Calculated properties

ordered W₀.₅Mo₀.₅N (#51), biaxially strained by +2.4% in the (010) plane by DFT (PBE) -> cell parameter a 5.882 Å, b-axis lattice constant 2.814 Å, lattice constant c 5.069 Å, ρ 12.19 g/cm³, average nearest-neighbor distance 2.208 Å, shortest Mo–X distance (X in the first shell) 2.223 Å
ordered Ge₂.₅Si₀.₅N₄ (#6), biaxially strained by +2% in the (100) plane by DFT (PBEsol) -> cell parameter a 7.914 Å, b-axis lattice constant 3.115 Å, lattice constant c 8.148 Å, ρ 4.844 g/cm³, average nearest-neighbor distance 1.820 Å, shortest N–X distance (X in the first shell) 1.746 Å
CuAlTe2 (I-42d) by DFT (PBEsol) -> cell parameter a 6.014 Å, lattice constant c 11.97 Å, ρ 5.303 g/cm³, average nearest-neighbor distance 2.581 Å [experiment: a = 5.967, c = 11.8 Å, density = 5.5 g/cm³ (chalcopyrite)]
Si₃C (#156), under an applied pressure of 1.5 GPa by DFT (PBEsol) -> cell parameter a 3.344 Å, lattice constant c 17.75 Å, ρ 2.790 g/cm³, average nearest-neighbor distance 2.013 Å
PbAl₂ZrO₆ (#123), under an applied pressure of 16 GPa by DFT (PBEsol) -> cell parameter a 3.616 Å, lattice constant c 7.291 Å, ρ 7.811 g/cm³, average nearest-neighbor distance 1.949 Å, shortest Pb–X distance (X in the first shell) 2.557 Å, largest Pb–ligand distance in the first coordination shell 2.750 Å
B₄N₂PAs (#44) by PBE+D3(BJ) -> cell parameter a 2.975 Å, b-axis lattice constant 13.19 Å, lattice constant c 5.161 Å, ρ 2.904 g/cm³, average nearest-neighbor distance 1.706 Å
hexagonal CsMgCl₃, -0.75% uniaxial deformation along [0001] by DFT (PBE) -> cell parameter a 7.454 Å, lattice constant c 6.212 Å, ρ 2.929 g/cm³, average nearest-neighbor distance 2.758 Å, shortest Cl–X distance (X in the first shell) 2.514 Å, largest Cl–ligand distance in the first coordination shell 2.514 Å [experiment: unstrained CsMgCl3 (hexagonal, CsNiCl3 type, P63/mmc): a = 7.269, c = 6.187 Å (single crystal, X-ray diffraction), density = 3.07 g/cm³ (single crystal, directly measured density)]
Cu₂GeTe₃ (#44), biaxially strained by +2% in the (100) plane by DFT (PBEsol) -> cell parameter a 4.192 Å, b-axis lattice constant 12.81 Å, lattice constant c 5.983 Å, ρ 6.021 g/cm³, average nearest-neighbor distance 2.561 Å, shortest Ge–X distance (X in the first shell) 2.645 Å [experiment: Cu2GeTe3 (Imm2): a = 4.212 Å (X-ray powder diffraction, on the paper's own axes); unstrained Cu2GeTe3 (tetragonal): density = 5.95 g/cm³ (experimental, not X-ray)]
ordered Cu₂Sb₀.₂₅As₀.₇₅ (#38) by r2SCAN meta-GGA -> cell parameter a 3.822 Å, b-axis lattice constant 7.696 Å, lattice constant c 11.87 Å, ρ 8.129 g/cm³, average nearest-neighbor distance 2.488 Å, shortest Cu–X distance (X in the first shell) 2.460 Å
CoNiSi₂ (#26) by DFT (PBEsol) -> cell parameter a 3.106 Å, b-axis lattice constant 5.751 Å, lattice constant c 5.191 Å, ρ 6.224 g/cm³, average nearest-neighbor distance 2.256 Å, shortest Ni–X distance (X in the first shell) 2.277 Å
GeSi₂O₆ (#21), +1% uniaxial deformation along [010] by DFT (PBEsol) -> cell parameter a 5.137 Å, b-axis lattice constant 9.135 Å, lattice constant c 5.636 Å, ρ 2.822 g/cm³, average nearest-neighbor distance 1.631 Å, shortest Ge–X distance (X in the first shell) 1.735 Å
FeCoNi₂ (#25) by DFT (PBEsol) -> cell parameter a 3.481 Å, b-axis lattice constant 3.490 Å, lattice constant c 6.968 Å, ρ 9.106 g/cm³, average nearest-neighbor distance 2.453 Å, shortest Co–X distance (X in the first shell) 2.450 Å
ordered MoTiSi₁.₅Ge₀.₅ (#6) by DFT (PBEsol) -> cell parameter a 5.108 Å, b-axis lattice constant 2.951 Å, lattice constant c 7.863 Å, ρ 6.227 g/cm³, average nearest-neighbor distance 2.564 Å, β angle of the conventional unit cell 90.00 degrees
PbTiO₃ (#140), under an applied pressure of 12 GPa by DFT (PBE) -> cell parameter a 5.489 Å, lattice constant c 7.804 Å, ρ 8.562 g/cm³, average nearest-neighbor distance 2.087 Å, shortest O–X distance (X in the first shell) 1.947 Å, largest O–ligand distance in the first coordination shell 1.951 Å [experiment: PbTiO3 (P4mm) at ambient pressure: density = 7.9 g/cm³ (single crystal)]
Cd6Se5Te (R3), -1% uniaxial strain along [0001] by DFT-LDA -> cell parameter a 7.479 Å, lattice constant c 20.91 Å, ρ 5.887 g/cm³, average nearest-neighbor distance 2.618 Å, shortest Se–X distance (X in the first shell) 2.596 Å, largest Se–ligand distance in the first coordination shell 2.634 Å
CoCu₃ (#225) by DFT (PBE) -> cell parameter a 5.737 Å, ρ 8.781 g/cm³, average nearest-neighbor distance 2.484 Å
ordered Cd₀.₂₅Hg₀.₅Zn₀.₂₅S (#8) by DFT (PBE) -> cell parameter a 13.71 Å, b-axis lattice constant 4.112 Å, lattice constant c 7.162 Å, ρ 5.903 g/cm³, average nearest-neighbor distance 2.468 Å, β angle of the conventional unit cell 99.70 degrees
SmTiCo₁₁ (#44) by DFT (PBE) -> cell parameter a 4.678 Å, b-axis lattice constant 8.382 Å, lattice constant c 8.353 Å
BiSbTe₃ (#160), +1.5% uniaxial deformation along [112̄0] by PBE+D3(BJ) -> cell parameter a 4.334 Å, lattice constant c 29.86 Å, ρ 7.249 g/cm³, average nearest-neighbor distance 3.062 Å, shortest Sb–X distance (X in the first shell) 3.011 Å, largest Sb–ligand distance in the first coordination shell 3.168 Å
ilmenite-type MnSnO3 (R-3), +3% biaxial strain in the (0001) plane by DFT (PBE) -> cell parameter a 5.582 Å, lattice constant c 14.22 Å, ρ 5.756 g/cm³, average nearest-neighbor distance 2.115 Å, shortest Sn–X distance (X in the first shell) 2.108 Å, largest Sn–ligand distance in the first coordination shell 2.177 Å [experiment: unstrained MnSnO3 (R-3): a = 5.359, c = 14.505 Å (diffraction)]
BePbF₄ (#62), under an applied pressure of 0.5 GPa by rev-vdW-DF2 -> cell parameter a 8.842 Å, b-axis lattice constant 5.388 Å, lattice constant c 7.154 Å, ρ 5.695 g/cm³, average nearest-neighbor distance 1.690 Å, shortest Pb–X distance (X in the first shell) 2.346 Å [experiment: BePbF4 (Pnma): a = 8.435, b = 5.341, c = 6.875 Å (diffraction, on the paper's own axes)]
ordered Zn₃Ga₀.₅Al₁.₅O₆ (#8), biaxially strained by +1% in the (001) plane by r2SCAN meta-GGA -> cell parameter a 28.02 Å, b-axis lattice constant 3.160 Å, lattice constant c 5.358 Å, ρ 5.157 g/cm³, average nearest-neighbor distance 1.931 Å, shortest Al–X distance (X in the first shell) 1.759 Å
SnGe2Sb2Te6 (R3m) by rev-vdW-DF2 -> cell parameter a 4.289 Å, lattice constant c 63.97 Å, ρ 6.224 g/cm³, average nearest-neighbor distance 2.963 Å
ordered In₀.₈Ga₀.₂P₀.₆As₀.₄ (#160) by DFT (PBEsol) -> cell parameter a 4.153 Å, lattice constant c 51.07 Å, ρ 5.039 g/cm³, average nearest-neighbor distance 2.522 Å